{"formula": "tetragonal Al4CuRu", "sg": "P4/mmm, no. 123", "case": "-0.75% isotropic strain within the (110) plane", "xc": "PET-OMAD-S (machine-learned potential)", "volume per atom [Å³/atom]": 16.2}
{"formula": "cubic Ru3Ta", "sg": "Pm-3m, no. 221", "xc": "DFT-PBEsol", "density of states within about 0.2 eV of the Fermi energy [states/eV per atom]": 1.156, "average Fermi velocity [10⁵ m/s]": 4.573}
{"formula": "orthorhombic AlIn2NAs2", "sg": "Imm2, no. 44", "case": "strained +1.2% in shear between [001] and [010]", "xc": "DFT-r2SCAN", "density of states within about 0.2 eV of the Fermi energy [states/eV per atom]": 0.047, "strain-induced change in total energy [meV per atom]": 0.427, "shear stress [GPa]": 0.522}
{"formula": "Ag2Se", "sg": "Pn-3m", "case": "at 0.5 GPa", "xc": "MACE-MPA-0 (machine-learned potential)", "volume per atom [Å³/atom]": 31.0, "experiment": "Ag2Se (P212121) at ambient pressure: volume = 19.86 Å³/atom (290 K, diffraction)"}
{"formula": "rhombohedral Ga2TeS", "sg": "R-3m, no. 166", "case": "+1% isotropic strain within the (10-10) plane", "xc": "revTPSS", "density of states within about 0.2 eV of the Fermi energy [states/eV per atom]": 0.445, "average Fermi velocity [10⁵ m/s]": 8.082}
{"formula": "Ti4C3N", "sg": "R-3m", "case": "-3% biaxial strain in the (0001) plane, other dimensions held", "xc": "CHGNet 0.3.0 (machine-learned potential)", "strain-induced change in total energy [meV per atom]": 33.30, "mean biaxial stress (tension positive) [GPa]": -19.78}
{"formula": "trigonal CrBr2", "sg": "P-3m1, no. 164", "case": "at 3 GPa", "xc": "DFT (LDA)", "magnetic moment per atom [μ_B/atom]": 1.33}
{"formula": "tetragonal Ni2SrAs2", "sg": "P4/nmm, no. 129", "xc": "DFT-r2SCAN", "remark": "doubtful: it includes the strain energy of another functional's geometry", "E_form [eV per atom]": -0.71}